Simulation summary

In experiments on ZnSnP2 (I-42d), the electronic permittivity is 8.08 (chalcopyrite, 300 K). Within r2SCAN with independent particles and HSE06's gap, chalcopyrite zinc tin phosphide (space group I-42d) (geometry optimized with r2SCAN) is found to have an electronic dielectric constant of 9.88.
When BaI2 (Pnma) is measured, the cohesive energy is 236.3 kcal/mol. Within r2SCAN, cotunnite-type barium iodide is found to have a cohesive energy (E_c) of 3.60 eV/atom.
When Lu2O3 (Ia-3) is measured, the band gap is 5.8 eV (cubic). Within B3LYP, Lu2O3 (lutetia) (space group Ia-3) is found to have a calculated band gap E_g of 5.63 eV.
Experimentally, As2O3 (P21/c) has a volume of 15.41 Å³/atom (diffraction). Within B3LYP, claudetite (arsenic(III) oxide) (remark: it relaxed far from the starting structure) is found to have a volume of 26.1 A^3/atom.
K4Si23 clathrate was studied in rev-vdW-DF2, where its formation enthalpy equals -0.04 eV/atom.
pyrite-type osmium ditelluride (geometry optimized with r2SCAN) was studied in HSE06 with spin-orbit coupling, where its calculated band gap E_g equals 0.32 eV.
Within vdW-DF2, NaSc(SeO3)2 (space group Pnma) is found to have a formation enthalpy of -1.88 eV/atom.
As measured, BaMn2Sb2 (I4/mmm) has an ordered moment of 3.83 μB (tetragonal ThCr2Si2-type, single crystal, for Mn, 6 K, single-crystal neutron diffraction). Within HSE06+D3, BaMn2Sb2 (space group I4/mmm) (remark: D3 may have made this false) is found to have a site-resolved spin magnetic moment of Mn of 4.33 μ_B.
Within SCAN, Nb5Ge3 (space group I4/mcm) is found to have a net magnetic moment μ of 0.00 μ_B/atom.
Within AM05, delafossite CrO2Pd is found to have a G_iso of 62.5 GPa, an aggregate Young's modulus of 168 GPa, a Poisson's ratio of a randomly oriented polycrystal of 0.342, a C11 of 208 GPa, a C12 of 101 GPa and a C13 of 158 GPa.
In the lab, Hf (P63/mmc) shows a volume of 22.35 Å³/atom (diffraction). Within vdW-DF2, hcp hafnium is found to have a volume of 23.5 A^3/atom.
In the lab, Bi2S3 (Pnma) shows a = 11.322 Å (powder X-ray diffraction, on the paper's own axes). Within HSEsol, bismuthinite (bismuth(III) sulfide) is found to have an a-axis lattice constant of 11.320 angstrom, a b-axis length of 3.948 angstrom and a unit cell dimension c of 11.012 angstrom.
BeTe (space group F-43m) was studied in optB86b-vdW, where its formation enthalpy equals -0.38 eV/atom.
In experiments on Cu2GeS3 (Cc), a = 5.3 Å (on the paper's own axes). Within SCAN, monoclinic copper germanium sulfide is found to have an a-axis lattice constant of 6.414 angstrom, a b-axis length of 11.183 angstrom, a unit cell dimension c of 6.444 angstrom and a β angle of 109.11 °.
HoIr2 (space group Fd-3m) was studied in PBE+D3, where its formation enthalpy equals -0.81 eV/atom.
As measured, YbS (Fm-3m) has a zone-centre TO phonon of 195 cm⁻¹ (300 K). Within r2SCAN+rVV10, NaCl-type ytterbium monosulfide (remark: without LO-TO splitting) is found to have a highest Γ-point phonon frequency of 236 cm⁻¹.
Within r2SCAN, LiNiPO4 (space group Pnma) (remark: without LO-TO splitting) is found to have a highest Γ-point phonon frequency of 1134 cm⁻¹.
In the lab, K2Sn2S5 (C2/c) shows a band gap of 2.36 eV (monoclinic). Within r2SCAN+rVV10 with independent particles and HSE06's gap, where absorption reaches 1 per μm, K2Sn2S5 (space group C2/c) (on the r2SCAN+rVV10 structure) (remark: by direct transitions alone, 0.24 eV above the indirect gap) is found to have a calculated E_g (optical) of 2.64 eV.
When Ge2Na2S6Zn (Cc) is measured, the band gap is 3.25 eV. Within r2SCANh, Ge2Na2S6Zn (space group Cc) (geometry optimized with r2SCAN) is found to have a calculated band gap E_g of 3.42 eV.
O6Os2Rb β-pyrochlore was studied in BLYP, where its formation enthalpy equals -1.35 eV/atom.
Experiment gives NaO6Si2V (C2/c) a volume of 10.67 Å³/atom (296 K, diffraction). NaO6Si2V pyroxene was studied in rev-vdW-DF2, where its volume equals 10.8 A^3/atom.
In experiments on AlBr3 (P21/c), the formation enthalpy is -125.8 kcal/mol (298 K). AlBr3 (aluminum tribromide) (space group P2_1/c) was studied in r2SCAN-L, where its formation enthalpy equals -1.19 eV/atom.
Within vdW-DF2, Y5Pb3 (space group P63/mcm) is found to have an a-axis lattice constant of 9.240 angstrom and a unit cell dimension c of 6.797 angstrom.
In the lab, NaI (Fm-3m) shows a C44 of 7.4 GPa (295 K). Within RPBE, NaCl-type sodium iodide is found to have a C33 of 22.1 GPa, a C44 of 6.9 GPa and a C66 of 6.9 GPa.